Computed values

formula  symmetry  case  method  remark  result  experiment
LiLa3Ir8  R3m  -  r2SCAN meta-GGA  the magnetic order is undecided  magnetic moment per atom 0.0 μ_B/atom  -
cesium tetraperoxotungstate(VI) (Cs2W(O2)4)  P21/c  -  r2SCANh  without LO-TO splitting  maximum zone-center phonon frequency (no LO-TO splitting) 957 cm^-1  -
TiSc3N4  Cmmm  -  r2SCAN meta-GGA  -  photon-energy span of the optically clear window above the lowest-lying plasmon mode 0.61 eV; energy width of the hyperbolic regime 0.00 eV; C* 15; CIE 1976 lightness (L*) 53; a* (CIE 1976 L*a*b*) -11; CIE b* -11  -
Sn2CdMgP4  I-4  -  HSEsol  -  computed smallest valence-to-conduction band separation at the same k-point 1.72 eV; computed band gap including spin-orbit coupling 1.70 eV; ρ 4.20 g/cm^3; energy relative to competing phases 6 meV per atom  -
wolframite-type zinc tungsten oxide  -  -  r2SCAN meta-GGA  -  BTE-calculated LTC along the a axis at 300 K using r2SCAN 4.17 W m-1 K-1; κ_L along b at 300 K (r2SCAN, phonon BTE) 2.60 W m-1 K-1; lattice thermal conductivity κ_L in the c direction at 300 K from the phonon BTE with the r2SCAN functional 6.37 W m-1 K-1; thermal-conductivity-weighted median phonon mean free path at 300 K from r2SCAN BTE calculations 12.1 nm; r2SCAN-BTE orientationally averaged lattice thermal conductivity at 300 K in the isotopically pure limit 4.41 W m-1 K-1; relative weight of four-phonon processes in the scattering of heat-conducting phonons at 300 K (r2SCAN Boltzmann transport) 7.9 %  thermal conductivity 4.76 W/(m K) (along a, 300 K, steady-state longitudinal heat flow), thermal conductivity 4.54 W/(m K) (along c, 300 K, steady-state longitudinal heat flow)
(011) Fe5DyB2 surface  Immm  -  r2SCAN meta-GGA  -  surface formation energy 2.5 J m⁻²  -
Mg2SnGeN4  I-42m  -  r2SCAN meta-GGA  -  magnetic moment per atom 0.0 μ_B/atom  -
(110) Fe2GeSi surface  P4/mmm  treated as non-magnetic  r2SCAN meta-GGA  -  work function 4.8 eV  -
ZnCd2MgTe4  I-4  -  Boltzmann equation in r2SCAN+rVV10  -  fraction of the phonon thermal conductivity carried by interband tunneling at 300 K (r2SCAN BTE) 2.00 %; ratio of maximum to minimum directional lattice thermal conductivity at 300 K from the Boltzmann transport equation with the r2SCAN functional 1.08; minimum over directions of the lattice thermal conductivity κ_l at 300 K from r2SCAN Boltzmann transport 4.38 W m-1 K-1; r2SCAN Boltzmann-equation mean phonon linewidth relative to frequency at 300 K 1.50 %; mean phonon thermal conductivity κ_ph at 300 K calculated using r2SCAN with van der Waals corrections 4.61 W m-1 K-1  -
β-B2O3  Cmc21  -  r2SCAN meta-GGA  -  magnetic moment per atom 0.0 μ_B/atom  -
alpha-zinc pyrovanadate  -  -  HSE06 hybrid DFT  without LO-TO splitting  maximum zone-center phonon frequency (no LO-TO splitting) 1016 cm^-1  -
Rh2ErSi2  I4/mmm  -  r2SCAN meta-GGA  -  ρ 8.91 g/cm^3; energy relative to competing phases -102 meV per atom; total density of states (TDOS) at E_F 0.42 per eV per atom  -
(0001) V4SrBaN8 surface  P-31m  -  r2SCAN meta-GGA  -  ionization energy 3.8 eV  -
ZnCd3Se4  I-42m  -  r2SCAN+rVV10  -  ΔH_f -0.7 eV per atom  -
VZrCl6  P-31c  temperature: 300, mass of: Zr, mass: 178.5  Boltzmann equation in r2SCAN+U+rVV10, with Zr's mass set to 178.5  without scattering by spins  directionally averaged κ_L at 300 K from the r2SCAN+U phonon BTE with one element's mass altered 1.86 W m-1 K-1; largest principal value of the r2SCAN+U BTE lattice thermal conductivity tensor at 300 K after mass substitution on one element 2.46 W m-1 K-1; r2SCAN+U BTE phonon thermal conductivity κ_ph in the direction of poorest heat conduction at 300 K, with one element's atomic mass changed 0.66 W m-1 K-1; ratio of κ_ph in the most conductive direction to that in the least conductive at 300 K with one element assigned a different mass (BTE, r2SCAN with Hubbard U) 3.75; average κ_L without isotope scattering at 300 K (r2SCAN+U BTE, one element's mass changed) 1.89 W m-1 K-1; a-axis lattice thermal conductivity at 300 K (BTE, r2SCAN+U, atomic mass of one element modified) 2.46 W m-1 K-1  -
Sn2TlTe3  P-3m1  -  r2SCAN+rVV10  -  shear modulus μ 15 GPa; Young modulus 39 GPa  -
Zr6ON2  P-31m  -  r2SCAN meta-GGA  -  ρ 6.83 g/cm^3; energy relative to competing phases 24 meV per atom; cohesive energy 6.73 eV per atom; total density of states (TDOS) at E_F 0.72 per eV per atom  -
stannite-type AZTS  -  -  DD-r2SCANH with spin-orbit coupling  -  offset of the lowest direct gap above the band gap computed with DD-r²SCANH 0.00 eV  -
Ti3HfB8  P6/mmm  -  r2SCAN meta-GGA  -  magnetic moment per atom 0.0 μ_B/atom  -
Zn3Rh4Th  R-3m  -  r2SCAN meta-GGA  -  magnetic moment per atom 0.0 μ_B/atom  -
Ti8N5  P-4m2  -  r2SCAN meta-GGA  -  ρ 5.01 g/cm^3; energy relative to competing phases 44 meV per atom; cohesive energy 6.30 eV per atom; total density of states (TDOS) at E_F 0.49 per eV per atom  -
Sc3RhSi3  Pnma  wavelength: 555, thickness: 200  DFT (PBEsol)  -  CIE b* 0.0; C* 1; α_sol (flat surface) 48 %; light transmittance τ_v of a layer of thickness 200 nm under daylight illumination 0.00 %; energy width of the hyperbolic regime 0.00 eV; ΔR between polarizations at 555 nm 8 points  -
NbRu5  Cmmm  -  r2SCAN meta-GGA  -  ΔH_f -0.1 eV per atom  -
cobalt(II) metaphosphate (CoP2O6)  C2/c  temperature: 300, mass of: O, mass: 4.0  Boltzmann equation in r2SCAN+U, with O's mass set to 4  -  mean fractional linewidth ⟨Γ/ω⟩ at T = 300 K from the phonon BTE (r2SCAN+U, one element assigned a different mass) 6.14 %; interband tunnelling share of the lattice thermal conductivity at 300 K (Boltzmann equation, r²SCAN+U, modified mass for one element) 25.45 %; 4ph share of the total scattering rate of heat-carrying phonons at 300 K (r2SCAN+U phonon BTE, mass substitution on one element) 43.3 %; phonon MFP at 50% κ_L accumulation at 300 K from the r2SCAN+U BTE with the atomic mass of one element modified 13.5 nm  -
HfAg3  Pmmn  (100) surface  r2SCAN meta-GGA  -  work function 4.5 eV  -
In5Cd5Mg2  C2/m  -  r2SCAN meta-GGA  -  α²F-weighted log-average phonon energy from r2SCAN 6.5 meV; λ_L (clean limit, r2SCAN) 32 nm; clean-limit coherence length (r2SCAN) 478 nm; relative spread of the superconducting gap Δ_k across the Fermi surface in r2SCAN 25 %; twice the first moment of the Eliashberg function α²F(ω) in r2SCAN 67 meV²  -
Ba6Mg23  Fm-3m  -  r2SCAN, at 300 K with vibrations  -  r2SCAN volume at 300 K including vibrational effects 30.98 Å3/atom  -
Fe4GeAs3  Pm  -  r2SCAN meta-GGA  -  largest atomic magnetic moment 2.16 μ_B; magnetization 0.00 T; abs(P(E_F)) 0.00 %; magnetic energy difference ΔE = E_other − E_FM (lowest-energy other order) -68 meV per magnetic atom  -
ScHf  P-6m2  (10-12) surface  r2SCAN meta-GGA  -  surface formation energy 1.7 J m⁻²  -
Ra2MnTiO5  Ima2  -  r2SCAN+U, with PBEsol+U's ε∞  -  static ε_r 18  -
indium(II) telluride (InTe)  P63/mmc  -  optB86b-vdW  -  ρ 5.58 g/cm^3; energy relative to competing phases 14 meV per atom  InTe (tetragonal, I4/mcm): density 6.29 g/cm³
GaS  R3m  -  HSE06+D3  -  magnetic moment per atom 0.0 μ_B/atom  -